First-principles data

Compound & Space group & Method & Remark & Magnetization M [μB/atom] & experiment \\
\hline
Nb$_2$CSe$_2$ & No. 166 & r2SCAN+rVV10 & - & 0.00 & - \\
CsBe$_5$Hf$_6$AsTe$_6$ & No. 189 & r2SCAN+rVV10 & - & 0.00 & - \\
KCaAgSnO4 & P21/c & r2SCAN+rVV10 & - & 0.00 & - \\
CeBC & No. 63 & r²SCAN & - & 0.00 & - \\
ThNi$_2$P$_2$ & No. 129 & r²SCAN & - & 0.00 & - \\
NaSr$_5$GeSe$_5$ & No. 8 & r²SCAN & - & 0.00 & - \\
La$_2$AsF$_2$ & No. 164 & r²SCAN & - & 0.00 & - \\
Tm$_6$Ni$_{13}$Zn$_3$ & No. 166 & r²SCAN & 4f moments left out; the magnetic order is undecided & 0.03 & - \\
LiZn$_2$AlS$_4$ & No. 31 & HSE & - & 0.00 & - \\
manganese monoarsenide & No. 194 & r²SCAN & - & 1.98 & MnAs (hexagonal NiAs-type, P63/mmc): saturation moment per atom 1.7 μB (single crystal, 0 K, magnetization) \\
CsPt$_4$InSn$_4$ & No. 187 & r2SCAN+rVV10 & - & 0.00 & - \\
Lu$_3$O & No. 164 & r²SCAN & - & 0.00 & - \\